First-principles data

HSE06 run on LiBa₄Bi₃O₁₂ (Im-3m, #229) finished: volume = 15.2 A^3/atom
r²SCANh run on La2Y2N2Te3 (C2/m) finished: volume = 27.0 A^3/atom
GGA-PBE run on EuZn (Pm-3m, #221) finished: volume = 26.1 A^3/atom [experiment: volume 27.61 Å³/atom (diffraction)]
r²SCAN run on sodium orthoborate (P2₁/c, #14) finished: volume = 11.9 A^3/atom [experiment: volume 12.18 Å³/atom (diffraction)]
r²SCAN run on Cs₂HgMnCl₆ (R-3m, #166) finished: volume = 29.3 A^3/atom
r²SCAN run on MgPtAu₄ (Cm, #8) finished: volume = 16.9 A^3/atom
r²SCAN+rVV10 run on rock-salt SnTe (Fm-3m) finished: volume = 31.7 A^3/atom [experiment: volume 31.11 Å³/atom (diffraction)]
HSEsol run on defect chalcopyrite cadmium indium telluride finished: volume = 34.6 A^3/atom [experiment: volume 34.10 Å³/atom (diffraction)]
r²SCAN run on AgMgF3 (R-3) finished: volume = 13.3 A^3/atom
GGA-PBE run on Y₄Sn₃ (I-43d, #220) finished: volume = 28.8 A^3/atom
r²SCAN run on LuThPd (Pnma, #62) finished: volume = 25.6 A^3/atom
r²SCAN run on lithium cesium sulfate (P31c, #159) finished: volume = 16.4 A^3/atom [experiment: CsLiSO4 (Pnma): volume 16.19 Å³/atom (diffraction)]
r²SCAN run on La₂AuIn (Fm-3m, #225) finished: volume = 29.3 A^3/atom
r²SCAN+rVV10 run on Pb₂S₃ (Pnma, #62) finished: volume = 24.4 A^3/atom
r²SCAN run on Mn3NiSb2 (P4/nmm) finished: volume = 17.9 A^3/atom
GGA-PBEsol run on Cu₂MnAl Heusler alloy finished: volume = 12.5 A^3/atom [experiment: volume 13.17 Å³/atom (diffraction)]
GGA-PBE run on Chevrel phase HoMo₆S₈ finished: volume = 18.2 A^3/atom [experiment: volume 17.87 Å³/atom (diffraction)]
r²SCAN+rVV10 run on ordered K₀.₂Li₀.₈Br (R-3m, #166) finished: volume = 22.7 A^3/atom
GGA-PBE run on Mg3FeGe2 (Cmmm) finished: volume = 20.2 A^3/atom
r²SCAN run on LiCo₂F₆ (P4₂/mnm, #136) finished: volume = 10.7 A^3/atom
r²SCAN+U run on Pb2FeTaO6 (Amm2) finished: volume = 13.1 A^3/atom
r²SCAN+rVV10 run on Mg2Fe2O5 (Cmcm) finished: volume = 9.6 A^3/atom
r²SCAN+U+rVV10 run on BaLaMnO₄ (I4mm, #107) finished: volume = 14.3 A^3/atom
r²SCAN+rVV10 run on KNaSe (P63/mmc) finished: volume = 27.3 A^3/atom [experiment: KNaSe (Pnma): volume 28.00 Å³/atom (diffraction)]